Crystal & Space group & Case & experimental value & Method & Atomic volume [Å³ per atom] \\
\hline
La1.5Y0.5BiO2 & I4/mmm & random alloy & - & r2SCAN & 23.0 \\
zirconium tin fluoride (ZrSnF6) & P2/c & - & volume 13.83 Å³/atom (295 K, diffraction) & r2SCAN+rVV10 & 13.4 \\
AgGaTe0.75S1.25 & I-42d & random alloy & - & r2SCAN+rVV10 & 24.2 \\
Zr0.743Ce0.257O2 & Fm-3m & random alloy & - & r2SCAN & 11.8 \\
Sr-Ca-Ru compound SrCaRu & C2/m & - & - & r2SCAN+rVV10 & 33.6 \\
MnSiO3 clinopyroxene & - & - & volume 11.39 Å³/atom (diffraction) & r2SCAN+U & 11.5 \\
MnGe3Br8 & R-3m & - & - & r2SCAN+U+rVV10 & 28.7 \\
In2Ag2Te3Se & C2 & - & - & r2SCAN+rVV10 & 31.9 \\
cubic CaTiO3 & Pm-3m & - & CaTiO3 (Pnma): volume 11.18 Å³/atom (298 K, diffraction) & r2SCAN & 11.4 \\
AlSb0.891As0.109 & F-43m & random alloy & - & r2SCAN+rVV10 & 28.4 \\
ZnSn0.125Ge0.875As2 & I-42d & random alloy & - & r2SCAN+rVV10 & 22.6 \\
high-temperature tetragonal NiLa2O4 & - & - & volume 13.61 Å³/atom (diffraction) & r2SCAN+U & 13.5 \\
InGdO3 & Ia-3 & random alloy & - & r2SCAN & 14.4 \\
Mn3Ag0.75Cu0.25N & Pm-3m & random alloy & - & r2SCAN & 12.8 \\
Tb-Er-Tm compound Tb2ErTm3 & C2/c & - & - & r2SCAN & 31.1 \\
chromium titanium vanadium oxide (CrTiV2O10) & P-4m2 & - & - & r2SCAN+rVV10 & 12.6 \\
V0.625Ge0.375O2 & P4_2/mnm & random alloy & - & r2SCAN+U & 9.6 \\
LuTiO3 & Pnma & - & - & r2SCAN+U & 11.3 \\
Ni0.75Mg0.25Ta2O6 & P42/mnm & random alloy & - & r2SCAN+U & 11.3 \\
magnesium cadmium zinc selenide (MgCdZn2Se4) & I-42m & - & - & r2SCAN+rVV10 & 24.7 \\
Li2PdBr6 & P-31m & - & - & r2SCAN+rVV10 & 25.2 \\
In1.792Lu0.208O3 & Ia-3 & random alloy & - & r2SCAN & 13.2 \\
calcium rhodium silicide (Ca2RhSi) & R3m & - & - & r2SCAN+rVV10 & 27.4 \\
Fe2LaAsN & Cmcm & - & - & r2SCAN & 15.5 \\